First-principles data

| formula | space group | case | experiment | theory | remark | result |
|---|---|---|---|---|---|---|
| NaGaSe2 | I4/mcm | - | - | GGA-PBEsol | - | lowest Γ-point phonon frequency excluding acoustic modes (imaginary reported as negative) 74.78 cm⁻¹ |
| NbMoS2Se2 | P3m1 | - | - | GFN1-xTB (tight binding) | without LO-TO splitting | highest phonon wavenumber at q = 0 (without LO–TO splitting) 356 cm⁻¹ |
| rock-salt CaO | Fm-3m | - | longitudinal speed of sound = 8.211 km/s (rock salt, 298 K, Hill average of single-crystal constants, pulse ultrasonics), transverse speed of sound = 4.928 km/s (rock salt, 298 K, Hill average of single-crystal constants, pulse ultrasonics), Debye temperature = 673 K (rock salt, single crystal, 298 K, from elastic constants, Hill average from single-crystal constants) | MACE-MPA-0 (machine-learned potential) | - | longitudinal sound velocity vl (polycrystalline) 7.926 km s⁻¹; polycrystalline shear wave velocity 4.786 km s⁻¹; Debye characteristic temperature from elastic data 652.0 K |
| matlockite-type CaHBr | - | -1% (001) biaxial strain | unstrained CaHBr (P4/nmm): volume = 19.62 Å³/atom (diffraction) | revPBE+D3(BJ) | doubtful: it relaxed to a cell whose proportions differ from the given one's by over 8% | volume per atom 18.2 Å^3/atom |
| Ru4Co | P-3m1 | - | - | PET-OMat-S (machine-learned potential) | - | ΔHf 0.05 eV per atom |
| W2Te3S | - | sheet, +3% biaxial strain in its plane | - | PW91 | - | calculated band-gap energy 0.94 eV |
| VPtTe4 | P2/m | -1.5% [001] uniaxial strain | - | PBE+D3(BJ) | - | d_max from Te to its first coordination shell 2.739 Å; strain averaged over the two transverse directions 0.639 % |
| Co6Pd | C2/m | +2.4% biaxial strain in the (001) plane | - | GGA-PBEsol | - | volume per atom 11.3 Å^3/atom |
| FeSbAs | Pmn21 | - | - | GGA-PBE | - | volume per atom 17.7 Å^3/atom |
| TaNbRu2Co2 | Imm2 | - | - | r²SCAN | - | a 4.809 Å; lattice constant b 5.008 Å; c-axis lattice parameter 6.929 Å; volumetric mass density 11.82 g cm⁻³; mean NN distance 2.559 Å; minimum first-shell coordination distance d_min of Ta 2.817 Å |
| tetragonal perovskite BaTiO3 | - | +2.4% [001] uniaxial strain | unstrained BaTiO3 (P4mm): highest zone-centre phonon = 515 cm⁻¹ (single crystal, Raman) | SevenNet-0+D3(BJ) (machine-learned potential) | without LO-TO splitting | highest phonon wavenumber at q = 0 (without LO–TO splitting) 587 cm⁻¹ |
| Ni3Ag | Cmmm | - | - | MACE-MPA-0 (machine-learned potential) | - | ΔHf 0.25 eV per atom |